First-principles data

CaCo$_{2}$As$_{2}$ [#139] was studied in DFT-PBEsol, where its net magnetic moment equals 0.25 μB per atom. Within DFT-HSE06, an ultrathin sheet of MgSnS$_{2}$ (remark: doubtful) is found to have an ionization potential of 6.69 eV. La$_{2}$YAl$_{3}$O$_{9}$ [#65] was studied in optB88-vdW, where its hole mass (harmonic mean over directions) equals 0.862 m_e. Li4Cl3Br [Cmmm] was studied in revPBE, where its hole mass (harmonic mean over directions) equals 0.982 m_e, its shear modulus (Hill average) equals 15.50 GPa and its Young's modulus (Hill average) equals 38.78 GPa. Ni$_{3}$Cu$_{3}$Al$_{2}$ [#166] was studied in DFT-r2SCAN, where its volume equals 11.5 Å³ per atom. Within PET-OMat-S (machine-learned potential), SnSi6C7 [R3m] is found to have a volume of 11.3 Å³ per atom. Within PET-OMAD-S (machine-learned potential), ZrMoN2 [P-6m2] is found to have a formation energy of -1.09 eV per atom. Within DFT-PBEsol, Bi [Im-3m] (remark: doubtful: it includes the strain energy of another functional's geometry) is found to have an energy relative to the R-3m structure of 76.69 meV/atom. Within PBE+D3(BJ), 1T-TaSe2 [P-3m1] (-2% biaxial strain in the (0001) plane) is found to have a lowest optical phonon at the zone centre (negative if imaginary) of 157.0 cm⁻¹. SnGe$_{2}$SiS$_{5}$ [#8] was studied in HSE06@PBE, where its computed smallest direct gap equals 1.704 eV. Within PET-OMat-S (machine-learned potential), TiNbS4 [I41/a] (remark: without LO-TO splitting) is found to have a highest zone-center phonon frequency of 399 cm⁻¹. Within DFT-PBE, Fe2Co2PdPtMnNi [R3m] is found to have a density of states at the Fermi level of 1.185 states/eV per atom, a spin polarisation near the Fermi level of -67.79 % and a largest spin moment on one atom of 3.359 μB. VCuCl$_{2}$F [#10] was studied in HSE03, where its computed band gap equals 2.78 eV. ordered Cd$_{0.5}$Hg$_{0.5}$Te [#156] (+1% biaxial strain in the (0001) plane) was studied in Stillinger-Weber (force field), where its volume equals 34.2 Å³ per atom. Sn$_{2}$CO$_{6}$ [#5] was studied in DFT-PBE (remark: doubtful), where its hole mass (harmonic mean over directions) equals 3.447 m_e. Ba3SnTi2O9 [Cmm2] was studied in DFT-PBE, where its mean electron effective mass equals 1.08 electron masses. MgFeF4 [Cmmm] was studied in DFT-PBEsol (remark: without LO-TO splitting), where its highest zone-center phonon frequency equals 509 cm⁻¹. Within AM05, B2 HfRu [Pm-3m] is found to have a density of states within about 0.2 eV of the Fermi level of 0.214 states/eV per atom, a mean Fermi velocity of 6.168 10⁵ m/s, a Drude plasma energy (mean over directions) of 4.085 eV and a resistivity times mean free path, ρλ (mean over directions) of 23.65 10⁻¹⁶ Ω m². Within PET-OMat-S (machine-learned potential), Pt$_{2}$Au$_{2}$CdGe [#187] is found to have a volume of 17.5 Å³ per atom. Within PET-MAD-S 1.6 (machine-learned potential), CdHg$_{3}$STe$_{3}$ [#25] is found to have a volume of 32.9 Å³ per atom. An ultrathin sheet of ordered HfS$_{1.5}$Se$_{0.5}$ (+3% uniaxial strain in its plane, at right angles to a shortest lattice vector) was studied in DFT-r2SCAN (remark: without LO-TO splitting), where its highest zone-center phonon frequency equals 321 cm⁻¹. fluorite cadmium(II) fluoride [#225] was studied in DFT-r2SCAN, where its computed smallest direct gap equals 4.234 eV. Experimentally, it has a smallest direct gap of 8.7 eV. Within DFT-PBEsol, Sn$_{2}$Mo$_{3}$Ge$_{5}$ [#119] is found to have a computed band gap of 0.00 eV. Al$_{2}$InGaO$_{6}$ [#187] was studied in SevenNet-0 (machine-learned potential), where its formation energy equals -2.05 eV per atom.